DFT results

Calculations on orthorhombic BaMg₂O₃ in Immm with DFT (PBEsol) (remark: without LO-TO splitting) yield a maximum zone-center phonon frequency (no LO-TO splitting) of 518 cm^-1.

Experiment gives InN (F-43m) a highest zone-centre phonon of 457 cm⁻¹ (film, Raman scattering). Calculations on B1 InN (uniaxial strain ε = +1.5% along [110]) with HSE06 hybrid DFT (remark: without LO-TO splitting) yield a maximum zone-center phonon frequency (no LO-TO splitting) of 309 cm^-1.

With DFT (PBEsol), we obtain for tetragonal LuLi₅F₈ in I4̄m2 (remark: without LO-TO splitting) a maximum zone-center phonon frequency (no LO-TO splitting) of 548 cm^-1.

Calculations on trigonal NbGaN₂ in P3m1 with HSE06 hybrid DFT (remark: without LO-TO splitting) yield a maximum zone-center phonon frequency (no LO-TO splitting) of 634 cm^-1.

Calculations on Ga3AlBP5 in R3m (-0.75% uniaxial strain along [11-20]) with PET-MAD-S 1.6+D3(BJ) (machine-learned potential) (remark: without LO-TO splitting) yield a maximum zone-center phonon frequency (no LO-TO splitting) of 710 cm^-1.

Calculations on NiAl2 in Fm-3m with EAM (force field) (remark: without LO-TO splitting) yield a maximum zone-center phonon frequency (no LO-TO splitting) of 240 cm^-1.

Calculations on monoclinic LaIrCo₂ in C2/m with HSE06 hybrid DFT (remark: without LO-TO splitting) yield a maximum zone-center phonon frequency (no LO-TO splitting) of 263 cm^-1.

Calculations on TiMnCoSn in F-43m (+3% biaxial strain in the (001) plane, other dimensions held) with DFT (PBEsol) (remark: without LO-TO splitting) yield a maximum zone-center phonon frequency (no LO-TO splitting) of 247 cm^-1.

With DFT (PBEsol), we obtain for tetragonal HfVN₂ in I4₁/amd (remark: not the ground state; without LO-TO splitting) a maximum zone-center phonon frequency (no LO-TO splitting) of 565 cm^-1.

Calculations on trigonal BaBiAsO₆ in P312 with BEEF-vdW (remark: without LO-TO splitting) yield a maximum zone-center phonon frequency (no LO-TO splitting) of 608 cm^-1.

In the lab, MgS (Fm-3m) shows a highest zone-centre phonon of 240 cm⁻¹ (infrared spectroscopy). With r2SCAN meta-GGA, we obtain for hexagonal MgS in P6₃mc (remark: without LO-TO splitting) a maximum zone-center phonon frequency (no LO-TO splitting) of 425 cm^-1.

Calculations on tetragonal BaSe₃ in P4̄2₁m (at the lattice parameters of BaTe₃) with r2SCAN meta-GGA (remark: without LO-TO splitting) yield a maximum zone-center phonon frequency (no LO-TO splitting) of 241 cm^-1.

Calculations on orthorhombic CuAgSn₈ in C222 with DFT (PBEsol) (remark: without LO-TO splitting) yield a maximum zone-center phonon frequency (no LO-TO splitting) of 158 cm^-1.

Calculations on orthorhombic TiNbCN in Pmm2 with DFT (PBEsol) (remark: without LO-TO splitting) yield a maximum zone-center phonon frequency (no LO-TO splitting) of 601 cm^-1.

Calculations on trigonal InSiTe₃ in P3̄1m (uniaxial strain ε = -0.8% along [11̄00]) with HSE06+D3 (remark: without LO-TO splitting) yield a maximum zone-center phonon frequency (no LO-TO splitting) of 500 cm^-1.

With r2SCAN meta-GGA, we obtain for orthorhombic K₂MgH₃F in Immm (+2% biaxial strain parallel to (001)) (remark: without LO-TO splitting) a maximum zone-center phonon frequency (no LO-TO splitting) of 1130 cm^-1.

Calculations on InGa5As6 in P31m (+3% uniaxial strain along [11-20]) with HSE06 hybrid DFT (remark: without LO-TO splitting) yield a maximum zone-center phonon frequency (no LO-TO splitting) of 265 cm^-1.

With DFT (PBEsol), we obtain for cubic TaRuPt₄ in F4̄3m (at the lattice parameters of TaRuNi₄) (remark: without LO-TO splitting) a maximum zone-center phonon frequency (no LO-TO splitting) of 535 cm^-1.

With MACE-MPA-0 (machine-learned potential), we obtain for cubic MnNi₇ in Fm3̄m (-2.25% (001) biaxial strain, out-of-plane dimension fixed) (remark: without LO-TO splitting) a maximum zone-center phonon frequency (no LO-TO splitting) of 316 cm^-1.

With r2SCAN meta-GGA, we obtain for ZrAuZn4 in P6/mmm (+1.6% biaxial strain in the (11-20) plane, other dimensions held) (remark: without LO-TO splitting) a maximum zone-center phonon frequency (no LO-TO splitting) of 214 cm^-1.

With HSEsol, we obtain for tetragonal MoAl in P4/mmm (remark: without LO-TO splitting) a maximum zone-center phonon frequency (no LO-TO splitting) of 355 cm^-1.

Calculations on orthorhombic GaAlN₂ in Pmmn (shear strain of +1.5% between the [010] and [001] directions) with r2SCAN meta-GGA (remark: without LO-TO splitting) yield a maximum zone-center phonon frequency (no LO-TO splitting) of 707 cm^-1.

With DFT (PBEsol), we obtain for tetragonal SnGeP₂ in I4̄2d (remark: without LO-TO splitting) a maximum zone-center phonon frequency (no LO-TO splitting) of 349 cm^-1.

With r2SCAN meta-GGA, we obtain for orthorhombic MgB₂C₂ in Pnnm (shear strain of +1.8% between the [010] and [001] directions) (remark: without LO-TO splitting) a maximum zone-center phonon frequency (no LO-TO splitting) of 1164 cm^-1.